DFT results

Experimentally, BaMoO4 (I41/a) has an optical gap of 4.43 eV (at an unstated temperature, by optical absorption, on a single crystal). With evGW0 from r²SCAN, we obtain for scheelite-type BaMoO4 a minimum direct band gap (evGW0) of 6.97 eV.

With r2SCAN meta-GGA, we obtain for LiCuB2Se4 (I-4) a calculated minimum direct band gap of 1.99 eV.

With r2SCAN meta-GGA, we obtain for MnCo2 (I4/mmm) a calculated bandgap energy of 0.0 eV.

With HSE06+D3, we obtain for LiAu2TaS4 (P2/m) a net magnetic moment μ of 0.0 μ_B/atom.

Calculations on Rh3Te8 (R-3) with DFT (PBE) yield a shear modulus of 41.3 GPa and a Young's modulus of elasticity of 101 GPa.

Calculations on Cs3Cu3Sb2 (R-3m) with r²SCAN+rVV10 yield a volume of 34 Å^3/atom.

Calculations on Li3CrH3O (Immm) with r2SCAN meta-GGA yield a volumetric mass density of 2.38 g/cm³, an energy relative to competing phases of 56 meV/atom, an E_coh of 3.12 eV atom⁻¹ and a density of states at the Fermi level of 0.10 per eV per atom.

With r2SCAN meta-GGA, we obtain for CeTh3O8 (I4/mmm) a formation energy from the elements of -4.1 eV atom⁻¹.

With r2SCAN meta-GGA, we obtain for RbAl(SeO4)2 (C2/m) a volumetric mass density of 3.40 g/cm³, an energy relative to competing phases of 89 meV/atom and an E_coh of 4.09 eV atom⁻¹.

Calculations on K3ZnPH2 (R3m) with HSE06 hybrid DFT yield a calculated minimum direct band gap of 2.08 eV.

With DFT (PBE), we obtain for half-Heusler LuPtBi a volume of 25 Å^3/atom.

Calculations on Gd2Ru6BC (Fm-3m) with r2SCAN meta-GGA yield a volumetric mass density of 10.78 g/cm³, an E_coh of 6.18 eV atom⁻¹ and a density of states at the Fermi level of 0.68 per eV per atom.

Calculations on Sr3YFe4O12 (Amm2) with r²SCAN+U yield a formation energy from the elements of -2.3 eV atom⁻¹.

With r2SCAN meta-GGA, we obtain for LiCrO4 (Cmcm) a volume of 13 Å^3/atom.

As measured, Tl2PbZrS4 (C2/c) has a volume of 25.31 Å³/atom (296 K, diffraction). With r²SCAN+rVV10, we obtain for Tl2PbZrS4 (C2/c) a volume of 25 Å^3/atom.

Calculations on BaPtF5 (P-1) with r2SCAN meta-GGA yield a calculated minimum direct band gap of 1.64 eV.